{"formula": "W3Au", "sg": "Pm-3n", "xc": "OFR2", "remark": "doubtful: it includes the strain energy of another functional's geometry", "formation energy per atom [eV per atom]": 0.34}
{"formula": "LaVO4", "sg": "I41/a", "xc": "r2SCAN+D3(BJ)-ATM", "mean atomic volume [Å^3/atom]": 13.4, "measured": "LaVO4 (P21/c): volume 13.91 Å³/atom (diffraction)"}